Computed values

According to PBEsol, rock-salt RbI [Fm-3m] (remark: of the electrons alone, at long wavelengths) has a refractive index (RI) of 1.69 and a Δn of 0.000. Experimentally, it has a refractive index of 1.62 (at 1550 nm). According to AM05, 2H-MoSe2 (remark: it relaxed far from the starting structure) has an average volume per atom of 36 Å³ per atom. According to revPBE+D3, orthorhombic LaFeO3 [Pnma, orthorhombic] has an average volume per atom of 12 Å³ per atom. In the lab, it shows a volume of 12.14 Å³/atom (275 K, diffraction). At the HSE06 level, chalcopyrite CdSnAs2 shows an elastic constant C33 of 77.0 GPa, an elastic constant C44 of 36.3 GPa and an elastic constant C66 of 35.0 GPa. According to r2SCAN, kagome Fe3Sn2 [R-3m, rhombohedral] has a net magnetization of 1.5 μB per atom. Measurements on it find a net moment of 1.18 μB/atom (roughly, at 5 K). According to r2SCAN0, scheelite-type PbWO4 [I41/a, tetragonal] has a polycrystalline shear modulus G of 27.1 GPa, an E (polycrystalline average) of 72.9 GPa, a Poisson coefficient ν in the isotropic approximation of 0.345, an elastic constant C11 of 118 GPa, an elastic constant C12 of 74.3 GPa and an elastic constant C13 of 55.5 GPa. According to PBE, orthorhombic CeNiC2 [Amm2, orthorhombic] has an average volume per atom of 13 Å³ per atom. At the vdW-DF3-opt2 level, ScAu2 [I4/mmm] shows an average volume per atom of 18 Å³ per atom. At the HSE06 level, orthorhombic Na3VB6O13 [P212121, orthorhombic] (remark: it relaxed far from the starting structure) shows a computed energy gap of 5.4 eV. According to DD-r2SCANH with spin-orbit coupling, delafossite AgInO2 [R-3m] (on the r2SCAN structure) has a computed lowest direct bandgap of 3.09 eV. When it is measured, the smallest direct gap is 3.0 eV (3-layer polytype, powder, diffuse reflectance). According to rVV10, B1 LaSe has a lattice constant a of 6.159 Å. In the lab, LaSe (Fm-3m) shows a = 6.067 Å (fcc). At the optB86b-vdW level, CaCu5-type LaNi5 [P6/mmm, hexagonal] shows a net magnetization of 0.2 μB per atom.